Simulation summary

compound & space group & system & method & remark & result & experiment \\
\hline
HfPd3 & Pm-3m, no. 221 & - & vdW-DF-cx & - & volume 16 Å^3/atom & HfPd3 (P63/mmc): volume 15.57 Å³/atom (diffraction) \\
CoNiB2 & Amm2 & at 8 GPa & HSE12s & - & volume 7 Å^3/atom & - \\
BiSeI & Cmc21, no. 36 & - & DD-r2SCANH & - & computed band gap 2.2 eV & BiSeI (Pnma): band gap 1.3 eV (experimental value quoted from Springer Materials) \\
NbVN2 & Pmm2, no. 25 & 3:3 superlattice & AM05 & - & near-Fermi-level density of states (DOS, window half-width ≈ 0.4 eV) 0.190 states/eV per atom & - \\
Mg4CdTe5 & I-4m2 & - & PET-OMAD-S (machine-learned potential) & - & elastic stiffness constant C44 14.50 GPa; ν_VRH 0.382; longitudinal sound velocity vl (polycrystalline) 3.540 km/s; vt (polycrystal) 1.547 km/s; θD from the mean sound velocity 161.3 K & - \\
MgTlBi & F-43m, no. 216 & - & PET-OMat-S (machine-learned potential) & - & volume 31 Å^3/atom & - \\
PtAg3 & Pm-3m & at 2 GPa & LDA & without LO-TO splitting & maximum zone-center phonon frequency (no LO-TO splitting) 202 1/cm & - \\
Zr2TiCu & P42/mmc, no. 131 & - & r2SCAN+SOC & - & volume 19 Å^3/atom & - \\